Within r2SCAN+U, CaMn3V4O12 [C2/m, no. 12] is found to have a formation energy of -2.48 eV per atom.

Rh2SiSe5 [C2/m, no. 12] was studied in r2SCAN+rVV10, where its volume equals 21.1 Å³ per atom.

Within diffusion Monte Carlo on cohesion (with LDA's fixed nodes), Sc2SeS2 [Fddd] is found to have a cohesive energy by diffusion Monte Carlo of 5.32 eV per atom.

LuPtAu [P-62m, no. 189] was studied in r²SCAN, where its magnetic moment equals 0.00 μB per atom.

Within r²SCAN, eta-carbide Nb4Ni2C is found to have a bulk modulus of 220 GPa.

Ti2NbO5 [Cc, no. 9] was studied in r2SCAN+U, where its largest atomic moment equals 0.65 μB, its magnetisation equals 0.09 T and its lead of parallel spins over the best other order equals -4 meV per magnetic atom.

Within derived from a Pourbaix diagram (r2SCAN+U, with tabulated energies of ions and oxides), LiYMn3O8 [Cm, no. 8] is found to have a largest driving force per Mn atom to decompose in water at pH 14 from 0.6 to 1.5 V of 0.64 eV.

MgNiO2 [Fd-3m, no. 227] was studied in r2SCAN+U, where its formation energy equals -2.14 eV per atom.

TiTaCr4 [F-43m, no. 216] was studied in r²SCAN, where its formation energy equals 0.05 eV per atom.

AgMo3O6(PO4)2 [P2_1/m, no. 11] was studied in derived from the RPA on the spins' coupling (on r2SCAN+U's orbitals) (remark: too small to rank the orders), where its lead of the best antiparallel order over parallel spins by the RPA equals 1 meV per magnetic atom.

Within r²SCAN, LiSr3MoO6 [C2/c, no. 15] (remark: the magnetic order is undecided) is found to have a magnetic moment of 0.09 μB per atom.

Within r2SCAN+rVV10, Ge2MoO7 [P2_1, no. 4] is found to have a formation energy of -1.81 eV per atom.

Within r²SCAN, the (210) surface of RuB4 [P42/nmc] is found to have a surface energy of 2.13 J/m².

RbInSiO4 [R-3] was studied in r2SCANh, where its magnetic moment equals 0.00 μB per atom.

Within r²SCAN, FePdAs [P2_1/m, no. 11] is found to have a volume of 14.6 Å³ per atom.

CoRhZrTe6 [Cm, no. 8] was studied in r2SCAN+rVV10, where its formation energy equals -0.48 eV per atom.